Computed values

non-SCC DFTB (tight binding) run on BN [F-43m], +1% biaxial strain in the (001) plane finished: electron band mass = 0.56 m0
r²SCAN run on rhombohedral Li5Cd2 [R-3m, rhombohedral] finished: V/N = 18.3 Å³/atom
PET-MAD-S 1.6+D3(BJ) (machine-learned potential) run on Zn3STe2 [I-4m2] (remark: without LO-TO splitting) finished: maximum zone-center phonon frequency (no LO-TO splitting) = 273 1/cm
GGA-PBE run on hexagonal SiGe [P-6m2, hexagonal] finished: V/N = 22.1 Å³/atom
BLYP run on CdTe [P63/mmc] finished: V/N = 30.6 Å³/atom; vs observed: CdTe (F-43m): volume 34.01 Å³/atom (diffraction)
LDA run on Al3BN2P2 [P-4m2], +1.6% uniaxial strain along [001] finished: V/N = 12.7 Å³/atom
MACE-MPA-0 (machine-learned potential) run on tetragonal NbZr2CN2 [I4mm, tetragonal] finished: enthalpy of formation = -1.28 eV/atom
GGA-PBEsol run on body-centered cubic vanadium, uniaxial [001] strain of +0.5% finished: basal-plane resistivity due to electron-phonon scattering at 300 K = 23.87 μΩ cm, phonon-limited resistivity along the c axis at 300 K = 24.04 μΩ cm, conduction-electron mean free path at 300 K = 1.614 nm; vs observed: unstrained V (Im-3m): resistivity 20.4 μΩ cm (300 K); unstrained V (bcc, Im-3m): resistivity 20.1 μΩ cm (300 K, recommended, pure, corrected for thermal expansion)